At the DFT-r2SCAN level, Nb9B2C8 (space group No. 166) shows a density of 7.63 g/cm³, a formation energy ΔEcp relative to the most competing phases of 16 meV/atom, an energy of cohesion of 7.56 eV/atom and a DOS at EF of 0.37 per eV per atom. At the DFT-r2SCAN level, HfO2 (space group No. 18) shows an E_form of -3.72 eV/atom. As measured, HfO2 (monoclinic, P21/c) has a formation enthalpy of -1144.7 kJ/mol (298 K). At the DFT-HSE06 level, TaMn4As4F (space group No. 82) shows a computed band gap of 1.41 eV. At the DFT-r2SCAN level, KCaSiB7 (space group Pmc21) shows a mean atomic volume of 12.1 Å³ per atom. At the DFT-HSE06 level, Rb2TlSbCl6 (space group Fm-3m) shows a computed band gap of 1.99 eV. At the r2SCAN+rVV10 level, LuBiCl6 (space group No. 174) shows a density of 5.14 g/cm³ and an energy of cohesion of 3.76 eV/atom. According to DFT-HSE06, Na2SiH6 (space group No. 225) has a computed band gap of 2.53 eV. At the DFT-r2SCAN level, Cs2Pd3ZrF12 (space group No. 166) shows a mean atomic volume of 18.9 Å³ per atom. According to DFT-r2SCAN, CrTh2VS6 (space group No. 14) has a mean atomic volume of 20.5 Å³ per atom. At the DFT-PBE level, cubic spinel LiMn2O4 shows a mean atomic volume of 9.7 Å³ per atom. Measurements on it find a volume of 10.01 Å³/atom (diffraction). According to G0W0 with the Bethe-Salpeter equation (from r2SCAN), vacancy-ordered double perovskite Rb2SnBr6 has a computed optical gap E_opt from G_0W_0 plus the Bethe-Salpeter equation of 2.95 eV, a lowest G₀W₀-BSE excitation energy at Q = 0 of 2.95 eV and a computed exciton binding energy included in the optical gap of 0.56 eV. According to r2SCAN+rVV10, Ta7Te24I10 (space group P-1) has a mean atomic volume of 33.8 Å³ per atom. When Ta7Te24I10 (P-1) is measured, the volume is 32.85 Å³/atom (296 K, diffraction).